SnSO4 (space group #11) / r²SCAN+rVV10 / volume 15 Å³ per atom [expt.: SnSO4 (Pnma): volume 13.87 Å³/atom (diffraction)]
CrO (space group #131) / PBE+U / volume 12 Å³ per atom